Computed values

r²SCAN predicts that neutral antisite aluminum on the cobalt sublattice (Al_Co) (site 1 of 2) in tetragonal AlCo₂Ni in I-4m2 (32-atom cell) has a mean density of states in a window of roughly ±0.4 eV centred on E_F of 0.761 states/eV per atom, a spin polarization around the Fermi energy of -53.73 %, a net spin magnetic moment per cell of 23.5 Bohr magnetons and a largest atomic spin magnetic moment of 1.804 Bohr magnetons.

GGA-PBEsol predicts that triclinic MoNb₂Ti₄ in P-1 has a mean density of states in a window of roughly ±0.2 eV centred on E_F of 1.371 states/eV per atom, a G_Hill of 34.76 GPa, a Hill Young's modulus E_H of 96.54 GPa, a Poisson's ratio (Voigt–Reuss–Hill average) of 0.389, a speed of sound (longitudinal, polycrystalline) of 5.306 km s⁻¹ and an aggregate shear-wave velocity V_S of 2.263 km s⁻¹.

HSE predicts that the (11-20) surface of VHfNbC3 in P3m1 (9.4 Å film) (remark: doubtful: it includes the strain energy of another functional's geometry) has a surface energy γ of 3.37 J m⁻².

LDA gives monoclinic MgO₈V₂Zn₂ in C2/m (remark: doubtful) an electron effective mass of 3.76 m_0.

HSE12s gives the (100) surface plane of tetragonal C₂HfTa in P4/nmm (9.6 Å film) a mean density of states in a window of roughly ±0.2 eV centred on E_F of 0.308 states/eV per atom.

r²SCAN+D4 predicts that a sulfur-on-selenium substitution (S_Se) (next to 1 Se) in monoclinic LaSe₂ in P2₁/c (1 in 16) has a ΔE_sub of -0.17 eV.

GAM gives MnPSe4 in C2/m a magnetic moment per atom of 0.41 μ_B/atom.

GGA-PBEsol gives Ga substituting for Si (6-fold site) in Zr2Ni12Si7 in P-3 (1 in 14) a ΔE_sub of 0.41 eV.

GGA-PBEsol predicts that triclinic CsHg₂Rb in P-1 has a cell volume per atom of 43.5 Å3/atom.

GGA-PBEsol gives tetragonal CrIr₈ in I4/mmm a mean density of states in a window of roughly ±0.4 eV centred on E_F of 0.846 states/eV per atom.

rVV10 gives the (001) surface plane of tetragonal Pd₄Te in P-42₁c (5.7 Å film) a mean density of states in a window of roughly ±0.2 eV centred on E_F of 0.838 states/eV per atom.

MACE-MPA-0 (machine-learned potential) predicts that L12 ZrAl3 in Pm-3m has a cell volume per atom of 17.1 Å3/atom. Measurements on ZrAl3 (I4/mmm) find a volume of 17.26 Å³/atom (diffraction).

r²SCAN+D3(BJ) predicts that a sheet of HfNAt in Pmmn (2 layers) has a VBM depth below vacuum of 5.26 eV.

r²SCAN predicts that monoclinic Se₅Te in C2 has a theoretical minimum vertical band gap of 0.511 eV.

HSE gives a sulfur-on-nitrogen substitution (S_N) (5-fold site) in monoclinic Ca₇Mg₂N₆ in C2/m (1 in 12) a theoretical largest E_g near the Fermi energy of 1.147 eV, a theoretical E_LUMO − E_HOMO of 0.567 eV, a net spin magnetic moment per cell of 1 Bohr magnetons and a largest atomic spin magnetic moment of 0.046 Bohr magnetons.

HSE predicts that the (001) surface plane of orthorhombic I₃Tl in Pnma (19.1 Å film) has an electron affinity (EA) of 4.12 eV.

r²SCAN gives a bismuth-on-antimony substitution (Bi_Sb) in hexagonal InPd₂Sb in P-6m2 (1 in 8) a unit-cell parameter a of 4.116 Å, a c of 5.547 Å, an average distance from the dopant site to its 6 nearest neighbors of 2.822 Å and a change in average atomic volume of 0.618 %.

GGA-PBEsol gives a (110) surface slab of IrMnTaTi (about 9 Å thick, with Pd for the outermost Ir) a mean density of states in a window of roughly ±0.2 eV centred on E_F of 0.656 states/eV per atom.

MACE-MPA-0 (machine-learned potential) gives tetragonal FeLaSi in P4/nmm a cell volume per atom of 19.5 Å3/atom.

HSE12s predicts that TaAu5 in P-62m has a theoretical VBM–CBM gap of 0.00 eV.

WC gives the (001) surface of VOF in P41212 (9.1 Å film) an E_vac − E_F of 3.83 eV.

HSE gives tetragonal Ge₄MnNi₄Si₂ in I-42m (remark: doubtful: it includes the strain energy of another functional's geometry) a formation energy referenced to the I-42m phases of MnNi₄Ge₆ and MnNi₄Si₆ of -8.825 meV/atom.

HSE12 predicts that a barium-on-strontium substitution (Ba_Sr) in monoclinic CaPt₇Si₂Sr₂ in C2/m (1 in 6) has a mean density of states in a window of roughly ±0.4 eV centred on E_F of 0.263 states/eV per atom.

r²SCAN gives the (001) surface plane of tetragonal Ru₄Sn₆Y in I-42m (4.9 Å film) a surface energy γ of 1.49 J m⁻².